Simulation summary

Within r²SCAN, ScVMo2C4 in P-3m1 is found to have a heat of formation of -0.37 eV atom⁻¹.
CsAuTeO5 in Cmcm was studied in HSE06, where its calculated smallest valence-to-conduction band separation at the same k-point equals 3.60 eV.
BaBi2O6 in P-31m was studied in r²SCAN, where its mass density equals 6.87 g/cm3, its energy relative to competing phases equals -10 meV per atom and its E_coh per atom equals 4.12 eV atom⁻¹.
Within r²SCAN+U+rVV10, Mn2OCl2 in Fddd is found to have an E(lowest non-altermagnetic order) − E(lowest altermagnetic order) of 24.4 meV per magnetic atom.
Within PBE, ScS2 in Pa-3 is found to have a heat of formation of -1.27 eV atom⁻¹.
Within r²SCAN, CsPdF4 in P4/mbm is found to have a magnetic moment per atom of 0.00 Bohr magnetons per atom.
Ta6MnNi2 in I4/mcm was studied in r²SCAN, where its cell volume per atom equals 15.7 Å^3/atom.
Within r²SCAN, LiB3F10 in P1 is found to have a mass density of 2.27 g/cm3 and an E_coh per atom of 5.14 eV atom⁻¹.
Mn13Fe4Co3B19 in P1 was studied in r²SCAN, where its heat of formation equals -0.37 eV atom⁻¹.
Within r²SCAN, AgF2 in I-4m2 is found to have a cell volume per atom of 16.7 Å^3/atom. In experiments on AgF2 (Pbca), the volume is 13.80 Å³/atom (diffraction).
NbCo7 in Fm-3m (u: 9.5, j: 1.21, double counting: fixed, kelvin: 600) was studied in PBEsol+DMFT at 600 K with U = 9.5 eV, J = 1.21 eV and a fixed double counting, paramagnetic, where its Eg (DMFT, paramagnetic) equals 0.0 eV, its mass enhancement m*/m from DFT+DMFT equals 3.6, its γ_DMFT per f.u. equals 134.7 mJ/(mol K²), its maximum persistent local moment μ_loc (one Cartesian component, paramagnetic DMFT) equals 1.5 μ_B and its maximum DMFT instantaneous local moment √⟨m_z²⟩ equals 2.27 μ_B.
YTh2SiN5 in Pna21 was studied in r²SCAN, where its mass density equals 8.82 g/cm3, its energy relative to competing phases equals -21 meV per atom and its E_coh per atom equals 6.72 eV atom⁻¹.
Within r²SCAN, Cs2FeO3 in C2/c is found to have a magnetic moment per atom of 0.00 Bohr magnetons per atom.
La3SiCl2 in Immm (spin polarisation off) was studied in r²SCAN, where its incompressibility equals 55 GPa.
Within r²SCAN+rVV10, Li4LuAs2 in R-3m is found to have a mass density of 5.17 g/cm3, an energy relative to competing phases of 47 meV per atom, an E_coh per atom of 3.36 eV atom⁻¹ and a total DOS at the Fermi energy of 0.22 per eV per atom.
Hf3TiRe2Ni2 in P-4m2 was studied in r²SCAN, where its maximum local magnetic moment equals 0.44 μ_B, its saturation magnetization equals 0.10 T, its absolute value of the spin polarization at EF equals 10 % and its lowest energy among non-FM spin configurations, referenced to FM equals 5 meV per magnetic atom.
Within r²SCAN, Gd2Pd2Tl in P4/mbm is found to have an incompressibility of 87 GPa.
Ti2SnS5 in C2/m was studied in r²SCAN+rVV10, where its mass density equals 3.57 g/cm3 and its E_coh per atom equals 4.81 eV atom⁻¹.
Within r²SCAN+U, KPdVF6 in R3 is found to have a maximum local magnetic moment of 1.52 μ_B, a saturation magnetization of 0.00 T and a lowest energy among non-FM spin configurations, referenced to FM of -4 meV per magnetic atom.
Within r²SCAN, TiVC2 in P63/mmc is found to have a shear modulus μ of 154 GPa and an elastic modulus of 391 GPa.
Within HSE06, Cd2F in P-3m1 is found to have a heat of formation of -0.90 eV atom⁻¹.
Within r²SCAN+rVV10, LaYSi2Te6 in R3 is found to have a mass density of 5.04 g/cm3, an energy relative to competing phases of 49 meV per atom and an E_coh per atom of 4.23 eV atom⁻¹.
Within r²SCAN, BiCuF6 in P-31c is found to have a magnetic moment per atom of 0.00 Bohr magnetons per atom.
VSb2O5 in C2/c was studied in PBE, where its mass density equals 4.52 g/cm3, its energy relative to competing phases equals 25 meV per atom and its E_coh per atom equals 4.97 eV atom⁻¹. Experimentally, it has a density of 5.12 g/cm³ (stibivanite).
Within r²SCAN+rVV10, Tl2PbTe2 in R-3m is found to have a heat of formation of -0.36 eV atom⁻¹.
Mg2Cu2BeSi in Cmcm was studied in r²SCAN, where its cell volume per atom equals 13.4 Å^3/atom.
Within r²SCAN, MnFe2NiB2 in Fmm2 is found to have a heat of formation of -0.26 eV atom⁻¹.
Ti2Al3 in P4/m was studied in r²SCAN, where its mass density equals 3.69 g/cm3, its energy relative to competing phases equals 1 meV per atom, its E_coh per atom equals 4.49 eV atom⁻¹ and its total DOS at the Fermi energy equals 0.59 per eV per atom.
BiCdS2Cl in Pnma was studied in HSE06, where its calculated smallest valence-to-conduction band separation at the same k-point equals 2.82 eV.
Mn3Se4 in I-42m was studied in r²SCAN, where its maximum local magnetic moment equals 4.07 μ_B, its saturation magnetization equals 0.86 T, its absolute value of the spin polarization at EF equals 100 % and its lowest energy among non-FM spin configurations, referenced to FM equals 42 meV per magnetic atom.
Within r²SCAN+U, BaLuFe4O7 in P1 is found to have a mass density of 6.07 g/cm3.
Within PBE, ScZn12 in I4/mmm is found to have a cell volume per atom of 15.4 Å^3/atom. When ScZn12 (I4/mmm) is measured, the volume is 15.36 Å³/atom (diffraction).